Calculated properties

We ran HSE06 with spin-orbit coupling on matlockite-type BiOI and found that its E_g^dir − E_g (HSE06+SOC) is 0.09 eV.

We ran r2SCAN on FeNi5 (R32) and found that its cell volume per atom is 10.7 Å³/atom.

When SnSe (P63mc) is calculated with r2SCAN, the calculated density is 5.13 g/cm³ and the atomisation energy per atom is 3.27 eV atom⁻¹. Experimentally, SnSe (Pnma) has a cohesive energy of 619 kJ/mol, or 3.21 eV per atom (heats of formation). Experimentally, SnSe (orthorhombic, Pnma) has a density of 6.18 g/cm³.

When NiMoF6 (R-3) is calculated with PBE, the magnetic moment per atom is 0.00 μB/atom.

When RbMnF4 (P-1) is calculated with r2SCAN+U+rVV10 (remark: the magnetic order is undecided), the largest local moment is 3.24 Bohr magnetons, the spontaneous magnetization is 0.54 T and the ferromagnetic stabilization energy relative to the lowest competing magnetic order is 0.0 meV per magnetic atom. As measured, RbMnF4 (P21/c) has an ordered moment of 2.97 μB (for Mn, 1.5 K, neutron powder diffraction).

We ran r2SCAN on Bi2SiO5 (C2/m) and found that its magnetic moment per atom is 0.00 μB/atom.

We ran r2SCAN on Hf3Hg (R3m) and found that its E_form is -0.05 eV atom⁻¹.

We ran HSEsol on Mg2SiC2 (Ibam) and found that its magnetic moment per atom is 0.00 μB/atom.

We ran r2SCAN+rVV10 on Li2CO3 (Cm) and found that its calculated density is 2.23 g/cm³ and its atomisation energy per atom is 5.28 eV atom⁻¹. In experiments on Li2CO3 (zabuyelite, C2/c), the density is 2.1 g/cm³.

When Cs4MnS4 (P-1) (compare: mixture) is calculated with RPBE against the same mixture, the energy above the competing-phase mixture (RPBE) is 49 meV atom⁻¹.

We ran r2SCAN on SrAuSi (P-6m2) and found that its E_form is -0.70 eV atom⁻¹.

We ran r2SCAN on Be2B2O5 (Pna21) and found that its magnetic moment per atom is 0.00 μB/atom.

We ran r2SCAN on Sr2Mn2CP2 (C2/m) and found that its E_form is -0.72 eV atom⁻¹.

When Ca4La3Au3 (P63mc) is calculated with r2SCAN, the magnetic moment per atom is 0.15 μB/atom.

We ran PBEsol on ZrCuAl (Imma) and found that its cell volume per atom is 15.9 Å³/atom.

We ran r2SCANh on RbMg8Se8Br (Imm2) and found that its theoretical E_gap is 3.58 eV.

When AgScSe2 (Pnma) is calculated with r2SCAN+rVV10, the E_form is -1.26 eV atom⁻¹.

When KGaSe2 (I-42d) is calculated with r2SCAN+rVV10, the cell volume per atom is 28.0 Å³/atom.

We ran r2SCAN+U on Co2UO6 (P-31m) and found that its E_form is -2.03 eV atom⁻¹.

We ran r2SCAN on MgReB (Fddd) and found that its E_form is 0.04 eV atom⁻¹.

We ran r2SCAN on CaZnOSe (P63mc) and found that its magnetic moment per atom is 0.00 μB/atom.

When InBr3 (C2/m) is calculated with r2SCAN+rVV10, the theoretical E_gap is 3.01 eV.

We ran r2SCAN on Cd4Ni3Co2Se9 (C2) and found that its theoretical E_gap is 0.38 eV.

We ran HSE06 on NiMnF4 (Cmmm) and found that its theoretical E_gap is 4.50 eV.